an orthorhombic ZnCdSe2(010) slab [Pmc21] (14.4 Å thick layer) was studied in r2SCAN, where its calculated band-gap energy equals 1.7 eV. As measured, bulk ZnCdSe2 (alloy, F-43m) has a band gap of 2.1 eV (experimental value quoted from Adachi's 2009 compilation).
monoclinic Zr2O2TeS [P21] was studied in r2SCAN, where its polycrystalline longitudinal elastic wave velocity vl equals 5.524 km/s, its S-wave velocity of the polycrystalline material equals 2.766 km/s and its Debye temperature from elastic wave velocities equals 357.9 K.
Within HSE06@PBE, a neutral Sr-on-Ba antisite in BaSrO2 [C2/m] (under -3.6% of biaxial strain in the (11-20) plane ({110} on the underlying cubic axes), 36-atom cell) is found to have a calculated maximum gap around the Fermi energy of 3.913 eV and a calculated highest occupied to lowest unoccupied eigenvalue gap of 3.913 eV.
A freestanding sheet of orthorhombic PbSe [Cmcm] (3 layers thick) was studied in r2SCAN+rVV10, where its cleavage energy Ecl equals 0.5 J/m².
The (001) surface of alpha-cristobalite SiO2 [P41212] (5.3 Å film) was studied in PBEsol, where its E_vac − E_VBM equals 7.6 eV. When SiO2 (amorphous) is measured, the ionisation energy is 9.4 eV.
Within PBE, monoclinic CuAgNa2O4 [Pm] (+0.5% biaxial strain in the (100) plane, indexed on the ordered cell) is found to have a length of lattice vector a of 3.756 angstrom, a unit-cell edge length b of 5.658 angstrom and a c of 5.906 angstrom.
Within PBE, a chalcopyrite AlCuTe2(110) slab (6.5 Å thick layer) is found to have an electron affinity (EA) of 4.8 eV.
L10 PdNi [P4/mmm] was studied in EAM (force field), where its bulk modulus equals 155 GPa.
Within r2SCAN+rVV10, a freestanding sheet of rhombohedral GeCr2SiTe6 [R3] (layer number N = 1) is found to have a largest local spin magnetic moment μ_spin of 3.139 Bohr magnetons.
Within PBEsol, sphalerite (ZnS) is found to have a length of lattice vector a of 5.358 angstrom, a mass per unit volume of 4.207 g/cc, a mean nearest-neighbour distance of 2.320 angstrom and a S–neighbour distance averaged over the 4 closest atoms of 2.320 angstrom. Measurements on it find a = 5.4 Å (sphalerite 3C, cubic cell) and a density of 4.09 g/cm³ (sphalerite).
Within revPBE, cubic NbC is found to have a near-Fermi-level density of states (DOS, window half-width ≈ 0.4 eV) of 0.374 states/eV per atom, a G_VRH of 193.2 GPa, a Hill Young's modulus EH of 476.7 GPa, an elastic tensor component C11 of 618.8 GPa, an elastic tensor component C12 of 137.4 GPa and an elastic tensor component C44 of 166.8 GPa. As measured, it has a shear modulus of 188 GPa (B1, 300 K), a Young's modulus of 580 GPa, a C11 of 620 GPa (rock salt, single crystal), a C12 of 200 GPa (rock salt, single crystal) and a C44 of 150 GPa (rock salt, single crystal).
Within PBE, orthorhombic Hf2SnSiO8 [Pmmm] is found to have an enthalpy of formation of -2.7 eV per atom.
The (110) surface of RuNiGe2 [P4/mmm] (4.3 Å film) was studied in PBE, where its near-Fermi-level density of states (DOS, window half-width ≈ 0.2 eV) equals 0.760 states/eV per atom.
Within LAK, rhombohedral AlScLuYO6 [R3] is found to have a calculated band-gap energy of 5.1 eV.
Within PBE, B20 NiSi is found to have a length of lattice vector a of 4.518 angstrom, a mass per unit volume of 6.248 g/cc, a mean nearest-neighbour distance of 2.366 angstrom and a smallest interatomic separation of 2.366 angstrom. Experiment gives NiSi (B31 (MnP type), Pnma) a density of 5.86 g/cm³.
Within RPBE, a neutral C vacancy (site 2 of 6) in trigonal HfSiC2 [P3m1] (36-site supercell, all Δμ = 0 relative to the elemental phases) (remark: doubtful: it includes the strain energy of another functional's geometry) is found to have a formation energy of 2.0 eV.